Calculated properties

gaseous RuCl3(OH), name: trichloro(hydroxo)ruthenium by binary-encounter-Bethe (BEB) theory on Hartree-Fock orbitals with an ωB97M-V threshold (remark: not checked against measurements; Hartree-Fock's electronic state may differ from DFT's) => k$_{ion}$ (Maxwellian electrons, k$_{BT}$ = 2 eV) 2.3e-16 m³/s, k$_{ion}$ (Maxwellian electrons, k$_{BT}$ = 3 eV) 2.2e-15 m³/s, k$_{ion}$ (Maxwellian electrons, k$_{BT}$ = 5 eV) 1.6e-14 m³/s, k$_{ion}$ (Maxwellian electrons, k$_{BT}$ = 10 eV) 9.2e-14 m³/s
amorphous-phase Mo$_{54}$Si$_{36}$O$_{10}$, melt-quenched by r2SCAN on PBEsol geometries (remark: a learned potential made the glass) => approximate relative weight of Mo states in the projected DOS at E$_F$ 94 %, approximate relative weight of Si states in the projected DOS at E$_F$ 4 %, approximate relative weight of O states in the projected DOS at E$_F$ 2 %
low-density a-InGaZnO$_4$ (ρ = 5.24 g/cm³), Ga atom (bonded to 4 O; 2.60 Å from the defect) at interstitial H (charge -1; as a hydroxyl; nearest metals Zn at 2.4 Å, Ga at 2.6 Å, In at 2.6 Å, In at 2.7 Å and Ga at 2.9 Å) by HSE06 on r2SCAN geometries (remark: such values missed their lab check; a learned potential made the glass; metals trap two of the electrons, and in HSE06 such forms are almost never as stable as charge +1; the sign means little, as η is near 1) => nuclear quadrupole coupling constant C_Q of ⁷¹Ga 11.4 MHz
cubic rhodium metal (space group Fm$\bar{3}$m), H atoms randomly occupying interstitial sites, 2.9 per 100 lattice sites by r2SCAN on PBEsol geometries => electronic density of states at the Fermi energy, N(E$_F$) 1.1 states/(eV atom)
amorphous WO$_3$ with 4.1 OH/nm² (model of the native oxide on W), reaction C2H5O* → C2H4O + H* at a full inhibitor layer of ethanol (bound by EtOH + OH* → C2H5O* + H2O; 3.4 per nm²), 1.46 nm² cell by r2SCAN+rVV10 (remark: may be too low, as electrons probably enter the slab's coarsely sampled conduction band; one patch of a glass that a learned potential made) => Bader partial charge on the reacting W atom in the transition-state structure 3.11 e, Bader partial charge on the reacting C atom in the transition-state structure 0.47 e, Bader partial charge on the reacting H atom in the transition-state structure 0.44 e
RhCl(CO)* -> Rh(CO)* + Cl* on RhSi(011) with the MnP structure, Si-terminated, in the b < a < c setting by rev-vdW-DF2 => Rh-Cl bond length in the transition state (breaking bond) 2.62 Å, imaginary frequency of the transition state (magnitude, rigid slab) 81 cm^-1, net adsorbate charge at the transition state from Bader analysis -0.81 e, zero-point vibrational energy correction to the forward reaction barrier -0.02 eV
Cu self-diffusion along the coherent interface of Cu(111) with two sheets of h-BN, matched at 1:1 surface cells, rotated by 0°, BN strained by 0.7% and 0.7% by rev-vdW-DF2 (remark: the same calculation in r2SCAN missed its lab check; an idealized interface) => migration activation energy of Cu monovacancies along [$\bar{1}$01] 0.54 eV, migration activation energy of Cu monovacancies along [1$\bar{2}$1] 0.54 eV, E$_m$ of the Cu self-interstitial along [$\bar{1}$01] 0.14 eV, E$_m$ of the Cu self-interstitial along [1$\bar{2}$1] 0.14 eV
hexafluoroacetylacetone (enol) adsorbed on bare Ni(111), coverage 1.20 per nm², intact by r2SCAN+rVV10 => net charge of the adsorbed species by Bader partitioning -1.04 e, ΔΦ$_{ads}$ 0.02 eV, adsorbate magnetic moment, Hirshfeld spin analysis, magnitude 0.02 μB
H$_2$O on CO-precovered Ru(0001) (9.8 CO/nm²), 1.02 nm² cell by r2SCAN+rVV10//rev-vdW-DF2 (remark: the same calculation in rev-vdW-DF2 missed its lab check on clean surfaces) => E$_{ad}$ (negative = bound) -1.25 eV, ΔΔE_ads vs. clean surface (positive = weaker binding) -0.50 eV
reaction Ni(EtCp)2* → Ni(cyclo[C(CHCH3)CHCHCHCH])(EtCp)* + H* on Si-terminated NiSi2(111) by optB88-vdW//rev-vdW-DF2 (remark: the same calculation in rev-vdW-DF2 missed its lab check) => forward barrier E$_a$,fwd, referenced to the adsorbed reactant 0.62 eV, E$_{TS}$ − E(gas-phase reactant) -1.03 eV
Si$_3$N$_4$ in the amorphous state, one H2 molecule, at one cell's lowest site, centred 2.68 Å from the nearest atom of the undisturbed glass, closest contact H to N 2.50 Å by rev-vdW-DF2 on r2SCAN+rVV10 geometries (remark: not checked against measurements; a learned potential made the glass; for the intact gas, which may also react with the glass) => solution energy (relative to the free gas, negative if bound) 0.04 eV
hexagonal tantalum disilicide (space group P6$_2$22), V_Ta–F complex, F next to 2 Si, including the vacancy's formation, F taken from F2 gas, removed Ta referred to the pure element by r2SCAN+rVV10 on rescaled r2SCAN geometries (remark: not checked against measurements) => heat of solution without zero-point correction 1.90 eV, ZPE-corrected solution energy (ZPE from r2SCAN) 1.92 eV
amorphous InGaZnO$_4$ capped with amorphous SiO$_2$ (model no. 2), mean line of the regular Zn atoms inside the amorphous InGaZnO4 in a stack by PBEsol on HSE06 geometries (remark: one small model of the interface) => standard deviation of the initial-state Zn 2p core-level shift across atoms 0.25 eV
Mo(110)/a-Al$_2$O$_3$/Mo(110) sandwich structure, interface 1 by r2SCAN meta-GGA (remark: one small model of the interface; the same calculation in HSE06 failed its lab check) => conduction band offset between the metal Fermi level and the oxide, E$_{CBM}$ − E$_F$ 1.53 eV
hydroxylated bixbyite In$_2$O$_3$(111) (3.4 bridging OH nm⁻²), reaction O-ZnEt* + H2O → O-Zn(OH)* + C2H6 (co-reactant's ligand exchange; following O-H* + ZnEt2 → O-ZnEt* + C2H6; the grafted Zn is bonded to one O and one OH of the surface), 1.78 nm² cell by r2SCAN+rVV10 (remark: not checked against measurements) => precursor-state adsorption energy before reaction (negative = bound) -1.09 eV, energy of the separated products relative to the separated reactants -0.47 eV, E(separated products, best site found) − E(separated reactants) -0.68 eV, E(adsorbed products) − E(separated reactants), before desorption -0.87 eV, energy needed to release the adsorbed product into the gas phase 0.40 eV
isolated system of one neutral lithium atom and one neutral cesium atom, lowest electronic state found by scalar-relativistic r2SCAN => E(next) − E(lowest) for the electron configurations found at R = 0.45 Å 0.39 eV, E(next) − E(lowest) for the electron configurations found at R = 0.5 Å 0.09 eV, E(next) − E(lowest) for the electron configurations found at R = 0.6 Å 0.07 eV, E(next) − E(lowest) for the electron configurations found at R = 0.7 Å 0.51 eV, E(next) − E(lowest) for the electron configurations found at R = 0.8 Å 0.53 eV, E(next) − E(lowest) for the electron configurations found at R = 0.9 Å 0.42 eV
Si(110), with one H on each top Si atom, after adsorbing 3.2 HCl per nm², reaction HCl(g) → HCl(surface, split or whole), 1.25 nm² cell by r2SCAN+rVV10 (remark: this method missed its lab check on metals; a rebuilt layer, which a real surface needn't reach) => average reaction energy from zero to this coverage -0.64 eV, average reaction energy from 2.4 per nm² to this coverage -0.49 eV
bare Cu(111), reaction [C6H5S]* + RuO4 → [C6H5S]ORuO3* at a full inhibitor layer of benzenethiol (bound by PhSH → C6H5S* + ½ H2; 5.4 per nm²), less one molecule per cell,, 1.48 nm² cell by rev-vdW-DF2//r2SCAN+rVV10 (remark: not checked against measurements; the top may be a constrained point on the way into the layer) => E$_{TS}$ relative to the separated reactants 0.23 eV
SiCl$_2$N(CH$_3$)$_2$ on tetragonal WSi$_2$(112) with Si termination by rev-vdW-DF2 => nearest surface Si distance from adsorbate N 1.94 Å, nearest surface W distance from adsorbate Si 2.51 Å, shortest Si(adsorbate)–Si(surface) bond length 2.64 Å, intra-adsorbate C–N bond length 1.49 Å, intra-adsorbate N–Si bond length 1.92 Å, maximum Si–Cl bond distance in the adsorbate 2.13 Å
ruthenium atom replacing molybdenum next to a missing sulfur atom in a free-standing 2H-MoS$_2$ monolayer by rev-vdW-DF2 (remark: not checked against measurements) => formation energy when neutral (from hcp Ru, bcc Mo and α-S) 4.23 eV
vacancy-compensated Ba-doped HfO$_2$ in the antipolar Pbca structure, 3.12% Ba on cation sites, 1.56% V_O on O sites, clamped to the polar phase's (111) plane at +3% biaxial strain, in its own lowest orientation, one quasi-random Hf31BaO63 cell by DFT (PBEsol) (remark: not checked against measurements) => shortest axis of the pseudocubic unit cell 5.086 Å, b$_{pc}$ (a$_{pc}$ ≤ b$_{pc}$ ≤ c$_{pc}$) 5.131 Å, largest pseudocubic lattice parameter 5.306 Å
O-site vacancy in amorphous quaternary In–Ga–Zn–O, In:Ga:Zn = 2:1:1, 171-atom sample no. 4 by HSE06 hybrid DFT (remark: a learned potential made the glass; not checked against measurements; the RPA puts such levels lower in energy; corrected for the glass's own relaxation) => E$_C$ − ε(+2/0) with each charge state at its lowest-energy site -0.37 eV
aqueous cleavage of the Si-H bond of Si(OSiH3)3-H (a cluster model of silicon's native oxide) by acid hydrolysis with H3O⁺, 3 further explicit waters, etchant at 1 mol/L, associative path by r2SCAN-D4/SMD//B3LYP-D4 (remark: this method missed its lab check; probably too high, as the hydronium must stay beside the bond) => ΔG‡(25 °C, largest rise from reactants or any earlier minimum) 119.1 kJ mol⁻¹, log10 of the reaction rate per bond in 1/s from the Eyring equation at 25 °C with 1 M etchant -8.1
free-standing rock-salt (Fm-3m) MgO(100) slab with 8 cation layers, 2×2 cell, with 1 NH3 taken up on each face per 35 Å² cell by r2SCAN+rVV10 (remark: not checked against measurements) => surface energy (mean of both faces, relative to the crystal and free NH3 at 0 K) 1.01 J/m², energy relative to the bulk rock salt (Fm-3m) phase and free NH3 at 0 K 137.6 meV per cation
HfO$_2$ (polar orthorhombic, Pca2_1) co-doped with Gd on 6.25% and Sc on 6.25% of cation sites, with charge-compensating vacancies on 3.12% of the O sublattice, stress-free, one quasi-random Hf28Gd2Sc2O62 cell, uniform polarization reversal with the polar and spacer layers swapping roles by r2SCAN+rVV10 (remark: not checked against measurements) => ferroelectric switching energy barrier 46.0 meV per formula unit, energy offset of the reversed-polarization state from the starting state, without dopant migration 15.5 meV per formula unit, spontaneous polarisation along c, taken as half the switched charge 45.2 μC/cm2
Pd2Be (space group I4/mmm) by r2SCAN meta-GGA => lattice parameter a 2.754 Å, c lattice constant 9.793 Å [experiment: a = 2.75, c = 9.715 Å (295 K, powder X-ray diffraction)]
D023 Al3Zr(114) / 7.7 O atoms per nm² / D023 Al3Zr(114) junction, listed from the bottom up, close-packed rows parallel, the two leads aligned by r2SCAN meta-GGA (remark: an idealized interface) => net areal charge of the O from Bader (QTAIM) partitioning -13.5 e/nm²
4H-silicon carbide, carbon-site rhodium ($\mathrm{Rh_{C}}$), on the 2a site with 4 Si neighbours at a mean 1.89 Å by HSE06 hybrid DFT => most positive stable charge state 1 e, lowest stable defect charge state -1 e
amorphous Al2O3 with 7.2 OH per nm², etch step *Al + *OH + HBr(g) → *Al-Br + H2O(g) (HBr turning OH into H2O), 1.11 nm² cell by ωB97M-V//r2SCAN+rVV10 (remark: not checked against measurements; a higher saddle may lie on the way; a lower path may exist; one patch of a glass that a learned potential made; other bonds change too; the saddle covers only a later part of the step; the saddle covers only part of the step; the surface is metastable, as it has a lower form) => energy barrier of the back reaction from the adsorbed products 0.12 eV
cubic gallium phosphide, interstitial hydrogen ($\mathrm{H_{i}}$), in the lowest form on its migration path by HSE06 hybrid DFT (remark: not checked against measurements) => lowest principal value of the elastic dipole tensor for q = -1, E$_F$ = E$_{VBM}$ (positive = expansive) -0.2 eV, intermediate principal component of the defect elastic dipole in charge state -1, Fermi energy at the valence-band maximum, positive for a defect that expands the host 1.9 eV, P$_1$ in the -1 charge state for E$_F$ = E$_v$ (elastic dipole principal values ordered P$_1$ ≥ P$_2$ ≥ P$_3$, positive for dilatation of the crystal) 1.9 eV
SiF$_2$CH$_3$(ads) → SiFCH$_3$(ads) + F(ads) on Si-terminated CoSi$_2$(111) by RPBE//rev-vdW-DF2 (remark: not checked against measurements) => ΔE$_{rxn}$ (species adsorbed separately) 0.30 eV
orthorhombic Cu$_3$Al (space group Pmmn), randomly located copper vacancy defects (V_Cu), 6.2 per 100 lattice sites, or 8% of the Cu sites, atoms at rest, averaged over directions by PBEsol + Kubo-Greenwood (remark: not checked against measurements; a cell changed shape, which a film might not allow) => residual resistivity ρ$_0$ 15.2 uOhm cm, residual resistivity per unit defect concentration 2.4 μΩ cm per % of sites